According to rMS-RPBEl, La₂RhIn₄Pb₂ (I4/mmm) (remark: doubtful: it includes the strain energy of another functional's geometry) has an energy of formation of -0.57 eV per atom.
At the SevenNet-0 (machine-learned potential) level, Be₄CdS₅ (P3m1) shows an energy of formation of -0.89 eV per atom.
At the TM level, Ni₁₂AlSi₃ (P4/mmm) shows a density of states within about 0.4 eV of the Fermi level of 0.756 states/eV per atom.
At the PET-OMat-S (machine-learned potential) level, TaTi₅C₂ (Pm) shows a lowest optical phonon at the zone centre (negative if imaginary) of 33.47 cm⁻¹.
At the GGA-PBEsol level, Pb₂Sc₂O₅ (C2/m) shows a volume of 15.3 Å³ per atom.
At the HSE level, Zr₂Hf₂PtSe₁₀ (P3m1) (remark: doubtful: it includes the strain energy of another functional's geometry) shows an energy of formation of -1.33 eV per atom.
According to rVV10, carbon diselenide (CSe₂) (P4₂/mnm) has a lowest optical phonon at the zone centre (negative if imaginary) of 27.74 cm⁻¹.
According to r²SCAN, MnSeO4 (Cmcm) (-0.75% biaxial strain in the (001) plane) has a lattice constant a of 5.532 Å, a lattice constant b of 8.289 Å, a lattice constant c of 6.832 Å, a density of 4.196 g/cm³, a mean distance to the nearest neighbour of 1.726 Å and a shortest distance from O to its first shell of neighbours of 1.638 Å. Experiment gives unstrained MnSeO4 (α, NiSO4 type, Cmcm) a density of 4.311 g/cm³ (X-ray density).
At the r²SCAN level, MnNi₂ (P2₁/m) (+3% axial strain in the [100] direction) (remark: doubtful: the cells may be in different spin or electronic states, so their differences needn't come from the stated change) shows a net moment of 0.05 μB per atom.
According to r²SCAN+rVV10, MnZnCd₂In₃ (C2/m) has a volume of 21.8 Å³ per atom.
At the DFT-LDA level, RhNi2Cu2Al5 (P4mm) shows a density of states within about 0.2 eV of the Fermi level of 0.347 states/eV per atom.
At the GGA-PBEsol level, Li₂BaCd₂Ge₂ (R3̄m) (+1% axial strain in the [11̄00] direction) shows a volume of 22.2 Å³ per atom.
According to HSE, wurtzite cadmium(II) telluride has a volume of 35.3 Å³ per atom. When CdTe (F-43m) is measured, the volume is 34.01 Å³/atom (diffraction).
At the BEEF-vdW level, Cu₂TiSeTe₂ (Cmc2₁) (-1% axial strain in the [010] direction) (remark: doubtful: the cells may be in different spin or electronic states, so their differences needn't come from the stated change) shows a calculated band gap of 0.00 eV.
According to HSE06+D3(BJ), Ag₂SnCl₆ (R3̄) ((0001) plane strained biaxially by -3%) has a calculated band gap of 3.25 eV.
At the HSE12s level, Hf₃SSe₃Te₂ (Cm) ((100) plane strained biaxially by +1.6%) shows a calculated smallest direct gap of 0.881 eV.
At the PBEsol+DMFT level, Ru₂CoAl₄ (P4/mmm) shows a largest lasting moment of a d shell in the paramagnet of 0.061 μB, a largest instantaneous moment of a d shell of 1.355 μB and a mass enhancement of the quasiparticles of 1.139.
According to r²SCAN+D3(BJ), HfPtSnS₆ (Cm) has an energy of formation of -0.96 eV per atom.
According to r²SCAN, La₂Cu₂AlInGa₄ (Pmm2) has a longest distance from Ga to its first shell of neighbours of 3.045 Å.
At the HSE06+D3(BJ) level, HfW₂Se₈ (P3̄m1) shows a calculated band gap of 0.87 eV.
At the optB86b-vdW level, LiLuNiGe (F4̄3m) shows a hole mass (harmonic mean over directions) of 0.281 m_e, a shear modulus (Hill average) of 56.74 GPa, a Young's modulus (Hill average) of 142.8 GPa, an elastic constant C11 of 159.0 GPa and an elastic constant C12 of 68.62 GPa.
According to N12, Ca3SiO (Pnma) (+1% biaxial strain in the (010) plane) (remark: doubtful) has a volume of 20.0 Å³ per atom. Experimentally, unstrained Ca3SiO (Pnma) has a volume of 20.98 Å³/atom (diffraction).
According to GGA-PBEsol, CrPt₅ (P4/mmm) ((001) plane strained biaxially by +0.5%) has a lattice constant a of 2.720 Å, a lattice constant c of 11.71 Å, a density of 19.70 g/cm³, a mean distance to the nearest neighbour of 2.662 Å, a shortest distance from Pt to its first shell of neighbours of 2.604 Å and a longest distance from Pt to its first shell of neighbours of 2.833 Å.
At the GGA-PBEsol level, BaAl₂HfO₆ (P4/mmm) shows a mean electron mass of 0.53 electron masses.
At the r²SCAN+D3(BJ) level, CH5NSe2 (Pc) (at 4 GPa) shows a volume of 11.7 Å³ per atom.
According to r²SCAN, Cs₄PtO₄ (C2/m) ((001) plane strained biaxially by -1.5%) has a longest distance from O to its first shell of neighbours of 1.945 Å and a strain normal to the (001) plane of 0.989 %.
At the MACE-MPA-0 (machine-learned potential) level, Ru₈Si (I4/mmm) shows a lowest optical phonon at the zone centre (negative if imaginary) of 104.0 cm⁻¹.
At the GFN1-xTB (tight binding) level, Ga6PAs5 (Cm) shows a volume of 23.8 Å³ per atom.
At the GFN1-xTB (tight binding) level, Al₅P₃As₂ (C2) shows a volume of 21.4 Å³ per atom.
According to GGA-PBEsol, HfTi₃O₈ (C222) (remark: doubtful) has a hole mass (harmonic mean over directions) of 2.441 m_e.
At the r²SCAN level, anti-CdI2-type Ti2O (P-3m1) shows a volume of 12.2 Å³ per atom.
According to r²SCAN+D3(BJ), BiSF (P3m1) has a mean electron mass of 0.42 electron masses.